Simulation summary

crystal & symmetry & case & measured & method & remark & magnetic moment [μB/atom] \\
\hline
monoclinic Co$_{2}$Fe & C2/c & +2.4% axial strain in the [010] direction & - & PBEsol+SOC & - & 1.9 \\
hexagonal CoGeMn & P6$_{3}$/mmc & +3% axial strain along [11$\bar{2}$0] at fixed cross-section & unstrained CoGeMn (Ni2In type, P63/mmc): saturation moment per atom 0.92 μB (approximate) & GGA-PBEsol & - & 1.0 \\
MnNiGa & P63/mmc & - & - & r²SCAN & - & 1.3 \\
tetragonal As$_{2}$CuO$_{4}$ & P4/ncc & - & As2CuO4 (tetragonal trippkeite (schafarzikite type), P42/mbc): saturation moment per atom 0.15 μB (1.85 K, SQUID magnetization) & r2SCAN+D3(BJ)-ATM & not the ground state & 0.1 \\
cubic FeNi$_{3}$S$_{4}$ & P$\bar{4}$3m & - & - & GGA-PBEsol & - & 0.1 \\
rhombohedral F$_{6}$KRh & R$\bar{3}$ & at a pressure of 5 GPa & - & MS0 & - & 0.2 \\
CaMnF6 & R-3 & +1% biaxial strain in the (0001) plane & - & HSE & - & 0.4 \\
tetragonal AsMn$_{3}$Pt & P$\bar{4}$m2 & - & - & HSE & - & 0.0 \\
trigonal F$_{6}$NiPb$_{2}$ & P$\bar{3}$ & at the lattice parameters of Sn$_{2}$NiF$_{6}$ & - & rVV10 & - & 0.2 \\
D019 Co$_{3}$W & - & ε$_{biax}$ = -1% in the (0001) plane & - & r2SCAN+rVV10 & - & 0.4 \\
tetragonal AuNi$_{2}$Pt$_{3}$ & P4/mmm & at a pressure of 7.5 GPa & - & HSE & - & 0.5 \\
tetragonal Co$_{2}$CrS$_{4}$ & P$\bar{4}$2m & - & - & DFT-LDA & doubtful: it relaxed to a cell whose proportions differ from the given one's by over 8% & 0.0 \\